BaAu2 (P6/mmm): theory against experiment

### Volume
| source | value | notes |
|---|---|---|
| lab | 27.44 Å³/atom | diffraction |
| HSE06 | 28.8 Å³/atom | calculated |
| PET-MAD-S 1.6 (machine-learned potential) | 28.24 Å³/atom | calculated |
| LAK | 30.67 Å³/atom | calculated |
| r²SCAN | 28.38 Å³/atom | calculated |
| TPSS | 27.91 Å³/atom | calculated |
| GGA-PBEsol | 27.19 Å³/atom | calculated |
| PBE+D3 | 28.31 Å³/atom | calculated |
| optB88-vdW | 28.37 Å³/atom | calculated |
| optB86b-vdW | 27.68 Å³/atom | calculated |
| rMS-RPBEl | 28.73 Å³/atom | calculated |
| SCAN | 28.28 Å³/atom | calculated |
| GGA-PBE | 29.1 Å³/atom | calculated |
| PW91 | 28.54 Å³/atom | calculated |
| LDA | 26.39 Å³/atom | calculated |

### Lattice constant a
| source | value | notes |
|---|---|---|
| lab | 4.804 Å | diffraction |
| GGA-PBE | 4.87 Å | calculated |
| GGA-PBEsol | 4.777 Å | calculated |
| r²SCAN | 4.845 Å | calculated |

### Lattice constant c
| source | value | notes |
|---|---|---|
| lab | 4.119 Å | - |
| GGA-PBE | 4.248 Å | calculated |
| r²SCAN | 4.182 Å | calculated |
| GGA-PBEsol | 4.128 Å | calculated |